Simulation summary

[DFT-PBEsol] MoZr2N3 (C2/m): calculated band gap = 0.00 eV
[DFT-HSE06] PdCoTiZr (P4mm): calculated band gap = 0.00 eV
[DFT-PBEsol] PtBaGe3(100) surface (I4mm), 6.8 Å thick: calculated band gap = 0.00 eV
[rev-vdW-DF2] dicopper tin trisulfide (Cu2SnS3), thin (010)-oriented layer, thickness ≈ 11 Å, indices referred to the ordered cell (remark: doubtful: so small a gap may close between the k-points): calculated band gap = 0.03 eV
[DFT-PBEsol] CuAg3(11-20) surface (P-6m2), 7.0 Å thick: calculated band gap = 0.00 eV
[DFT-PBEsol] Cu2Au13(110) surface (P-1), 7.9 Å thick: calculated band gap = 0.00 eV
[DFT-HSE06] PdTi5(110) surface (P4/mmm), 4.1 Å thick: calculated band gap = 0.00 eV
[PBEsol+DMFT] iron tetraboride (FeB4) (Pnnm): calculated band gap = 0.00 eV [observed: band gap = 0 eV (a metal, no gap)]
[DFT-PBEsol] RhMnSb(110) surface (F-43m), 8.5 Å thick: calculated band gap = 0.00 eV
[HSE06+D3] Al2MgSe4 (R-3m), atomically thin sheet, layer count 1: calculated band gap = 2.32 eV
[vdW-DF-cx] Nb2Se (C2/m): calculated band gap = 0.00 eV
[DFT-HSE06] orthorhombic gersdorffite (nickel sulfarsenide): calculated band gap = 0.00 eV
[HISS] Sn2Ge3C(100) surface (Imm2), 9.7 Å thick: calculated band gap = 0.54 eV
[DFT-HSE06] Al2CuAgTe4(100) surface (I-42m), 9.1 Å thick: calculated band gap = 1.42 eV
[CAM-B3LYP] Ac2SeTeH2 (P-3m1): calculated band gap = 5.98 eV
[DFT-HSE06] ordered Ba0.8Sr0.2Au(110) surface (P4/mmm), 8.3 Å thick: calculated band gap = 0.00 eV